First-principles data

When FeTi2S2Se2(0 1 0) surface [C2/m, no. 12] (8.4 Å film) is calculated with PBEsol (remark: doubtful), the work function is 4.77 eV. We ran optB88-vdW on marcasite-type copper diselenide(1 0 0) surface (7.4 Å film) and found that its work function is 5.16 eV. When hcp metallic lead(0001) surface (8.8 Å film) is calculated with PBE, the work function is 3.94 eV. Experiment gives Pb (Fm-3m) a work function of 3.97 eV (photoelectric). When a (001) film of Rh2Al9 (about 9 Å thick, with Ru for the outermost Al) is calculated with PBEsol, the work function is 4.44 eV. We ran WC on NiAs-type nickel(II) telluride(10-10) surface (13.8 Å film) and found that its work function is 4.58 eV. When HfPtBi(1 1 0) surface [I4mm, no. 107] (9.7 Å film) is calculated with WC, the work function is 4.07 eV. When SnSi(1 0 0) surface [Pmma, no. 51] (8.6 Å film, hydrogen-capped) is calculated with PBEsol, the work function is 4.10 eV. When MnCoAlSi(1 1 0) surface [F-43m, no. 216] (5.9 Å film) is calculated with PBEsol (remark: doubtful), the work function is 4.88 eV. When the (100) surface of HfTiN [Pmn21] (7.9 Å film) is calculated with PBE, the work function is 3.26 eV. We ran rSCAN on a (110) film of AlAs (about 10 Å thick, with N for the outermost As) and found that its work function is 4.91 eV. When a sheet of HfTaS2Te2 [P2/m] (3 layers) is calculated with r2SCAN+D3(BJ), the work function is 4.67 eV. We ran PBE on orthorhombic cobalt ditelluride(0 1 0) surface (6.3 Å film) and found that its work function is 4.79 eV. When AgCuIn4(1 0 0) surface [I422, no. 97] (13.5 Å film) is calculated with PBE, the work function is 3.77 eV. When NiFe(0 1 0) surface [Cmmm, no. 65] (21.5 Å film) is calculated with PBE, the work function is 4.61 eV. We ran r2SCAN on substitutional Br on the S site (3-fold site) in a sheet of bismuth trisulfide (1 in 18) (remark: doubtful) and found that its work function is 4.15 eV. We ran LDA on a thin film exposing the (001) face of Nb3Au2 (about 8 Å thick) and found that its work function is 5.04 eV. We ran PBE on the (100) surface of CSi3 [Fmm2] (5.1 Å film) and found that its work function is 4.84 eV. When hcp cobalt(0001) surface [P63/mmc, no. 194] (12.1 Å film) is calculated with rSCAN, the work function is 5.07 eV. When it is measured, the work function is 5.1 eV (hcp, (0001) face, 300 K, photoemission). We ran PBE on Lu2InAl2As(0 1 0) surface [Amm2, no. 38] (6.3 Å film) and found that its work function is 3.99 eV. We ran PBEsol on PtNiGe2(1 0 0) surface [Pmn21, no. 31] (7.2 Å film) and found that its work function is 4.75 eV. When Al2CS(11-20) surface [R3m, no. 160] (8.5 Å film) is calculated with PBEsol, the work function is 4.04 eV. When TaNbC2(11-20) surface [P-6m2, no. 187] (9.2 Å film) is calculated with SCAN, the work function is 4.09 eV. We ran PBEsol on a 2D slab of TaWSe4 [Cm, no. 8] (1 layer) and found that its work function is 5.31 eV. We ran PBE on the (010) surface of ZrTi2N3 [Immm] (4.4 Å film) and found that its work function is 2.61 eV.